Computed values

- Zn2HfSnN4 (space group Pc), +0.75% uniaxial strain along [010]: GGA-PBE mean electron mass 0.21 m_e
- CrRb₂F₆ (space group Fm-3m), under biaxial strain of +1% in the (001) plane: GGA-PBEsol volume 17.0 Å³/atom; vs experimental value: unstrained CrRb2F6 (Fm-3m): volume = 17.20 Å³/atom (diffraction)
- marcasite-type RuAs₂ (space group Pnnm), +1.5% strain along the [010] axis, no transverse cell relaxation: SevenNet-0 (machine-learned potential) lowest optical phonon at the zone centre (negative if imaginary) 66.91 cm⁻¹
- rhombohedral perovskite AlLaO₃, +3% strain along the [0001] axis, no transverse cell relaxation: GGA-PBEsol mean distance to the nearest neighbour 2.030 Å, shortest distance from La to its first shell of neighbours 2.476 Å, longest distance from La to its first shell of neighbours 2.876 Å
- Co3Sn2 (space group R-3m): SevenNet-0 (machine-learned potential) volume 15.5 Å³/atom
- 2H-CuInO2 (space group P63/mmc), -1% biaxial strain in the (0001) plane: PET-OMAD-S (machine-learned potential) lowest optical phonon at the zone centre (negative if imaginary) 31.67 cm⁻¹
- K₃Sb₂Cl₉ (space group P321): PBE0@PBE theoretical band gap 3.76 eV
- InPdPrO₄ (space group I4mm): GGA-PBE net moment 0.25 μB/atom
- WS2 (space group P63/mmc), +1.2% biaxial strain in the (0001) plane: MACE-MPA-0+D3(BJ) (machine-learned potential) energy relative to the unstrained cell 4.888 meV/atom, mean in-plane stress, positive in tension 3.537 GPa
- TaTiC₂ (space group Imma): PET-OMat-S (machine-learned potential) volume 10.7 Å³/atom
- ordered Ge₀.₃₇₅Si₀.₆₂₅ (space group Pmm2), under biaxial strain of +1% in the (001) plane: revPBE theoretical band gap 0.33 eV
- VWSeTe₃ (space group P3m1), +2.4% (0001) biaxial strain, out-of-plane dimension fixed: r²SCAN density of states within about 0.2 eV of the Fermi level 0.096 states/eV per atom, spin polarisation near the Fermi level 36.99 %, largest spin moment on one atom 1.234 μB
- InAl₂N₃ (space group Cmc2₁), +3% (001) biaxial strain, out-of-plane dimension fixed: GGA-PBE energy relative to the unstrained cell 26.77 meV/atom, mean in-plane stress, positive in tension 11.01 GPa
- CoFe₅ (space group P-3m1): EAM (force field) volume 11.7 Å³/atom
- ordered Al₀.₅Ga₀.₅P (space group R3m): PET-OMat-S (machine-learned potential) volume 20.9 Å³/atom
- Cu2NI (space group C2): TPSS density of states within about 0.2 eV of the Fermi level 0.677 states/eV per atom, mean Fermi velocity 3.356 10⁵ m/s